We ran HSE06 on the iron vanadium oxide Fe₂V₂O₇ (C2/c) and found that its ΔEf is -2.19 eV per atom.

We ran PET-OMat-S (machine-learned potential) on NiPd₃ intermetallic (Cmmm) and found that its lowest optical-branch frequency at the BZ center (negative for an imaginary mode) is 66.52 cm⁻¹.

We ran r2SCAN on MgHf3N4 (I4/mmm) (+0.75% uniaxial strain along [001]) and found that its electronic DOS in a window of about ±0.2 eV centered on the Fermi energy is 0.191 states/eV per atom, its E_strained − E_unstrained is 0.831 meV atom⁻¹ and its σ_uniaxial (tensile > 0) is 3.455 GPa.

When SnFeCaSrO₆ (F4̄3m) is calculated with PBEsol+U+SOC, the magnetic moment per atom is 0.41 μB/atom.

When AlAgSiTe₄ (I4̄) is calculated with SCAN+rVV10, the ΔEf is -0.23 eV per atom.

We ran PBEsol+D3(BJ) on Ga₄In₄Se₇Te (P3m1) (remark: doubtful: the gap is so narrow that the bands may be crossed or inverted) and found that its theoretical minimum direct band gap is 0.133 eV.

When double perovskite ZnUBa₂O₆ (+3% (001) biaxial strain) is calculated with r2SCAN, the E_strained − E_unstrained is 11.32 meV atom⁻¹ and the direction-averaged in-plane stress σip (positive for tension) is 3.792 GPa.

We ran PBEsol on Ba₅AgZn₄ intermetallic (P4/mmm) and found that its cell volume per atom is 31.8 Å³ per atom.

We ran MACE-MPA-0 (machine-learned potential) on BaIr intermetallic (R3̄m) and found that its cell volume per atom is 37.6 Å³ per atom.

When MgYCu₂ intermetallic (P6₃/mmc) (at 20 gigapascals) is calculated with LAK, the electronic DOS in a window of about ±0.2 eV centered on the Fermi energy is 0.649 states/eV per atom.

We ran LDA+U on EuCu4P3 (P4/mmm) and found that its cell volume per atom is 14.3 Å³ per atom. Experimentally, it has a volume of 15.31 Å³/atom (293 K, diffraction).

When the magnesium hafnium zirconium nitride Mg₂HfZrN₄ (P2/m) (+2% (001) biaxial strain) is calculated with HSE06, the cell length a is 5.544 angstrom, the b lattice parameter is 3.257 angstrom, the lattice parameter c is 5.512 angstrom, the density is 6.662 g/cm3, the average nearest-neighbor distance is 2.239 angstrom and the minimum distance from Zr to its nearest neighbors is 2.221 angstrom.

We ran MACE-MPA-0 (machine-learned potential) on MnPt4CoNi3 (Imm2) (+2% biaxial strain in the (001) plane) and found that its E_strained − E_unstrained is 11.28 meV atom⁻¹ and its direction-averaged in-plane stress σip (positive for tension) is 6.547 GPa.

We ran PET-MAD-S 1.6 (machine-learned potential) on Sn6N6TeS2 (P-31m) and found that its stiffness matrix element C44 is 25.94 GPa, its Poisson's ratio (Hill) is 0.399, its longitudinal sound velocity vl (polycrystalline) is 4.855 km/s, its speed of sound (shear waves, polycrystal) is 1.991 km/s and its Debye temperature ΘD from the average sound velocity is 267.3 K.

When CoPd3 (P4/nmm) (on the lattice of CoNi3) is calculated with HSE06, the theoretical electronic band gap is 0.00 eV.

When Co₂Ag₃Ir₃ intermetallic (Amm2) (lattice fixed to that of Co₂Ag₃Cu₃) is calculated with HSE06, the theoretical electronic band gap is 0.00 eV.

When AlGaCo₂Mn₂Ti₂ (P4̄m2) is calculated with LDA, the magnetic moment per atom is 0.23 μB/atom.

We ran GFN1-xTB (tight binding) on Al₆NP₄As (P3m1) (at 8 gigapascals) and found that its cell volume per atom is 18.3 Å³ per atom.

When V₂Ca₂S₃O₃ (Fmm2) is calculated with GAM (remark: not the ground state), the electronic DOS in a window of about ±0.2 eV centered on the Fermi energy is 0.355 states/eV per atom, the spin polarization near the Fermi level is 99.90 % and the largest single-site spin moment (m_max) is 1.145 μB.

We ran r2SCAN on ZnCN2 (P63/mmc) and found that its theoretical minimum direct band gap is 2.320 eV.

We ran GW (G0W0@r²SCAN) on Na₂Sb₂SeS₃ (R3̄m) (remark: doubtful: the cell's symmetry or starting geometry may have kept it from a lower structure) and found that its theoretical electronic band gap is 1.55 eV.

We ran r2SCAN on Al₅BN₅P (Cm) (lattice fixed to that of Ga₅BN₅P) (remark: doubtful: the result may have an error that comes from the set-up or the analysis) and found that its mean radius of the first coordination shell around the aluminum site is 1.982 angstrom.

We ran AM05 on the calcium copper indium sulfide CaCu₃InS₄ (Ama2) (remark: doubtful: it includes the strain energy of another functional's geometry) and found that its ΔEf is -0.64 eV per atom.

We ran HSEsol on ScZrNi₄Al₂ intermetallic (P6̄m2) and found that its theoretical electronic band gap is 0.00 eV.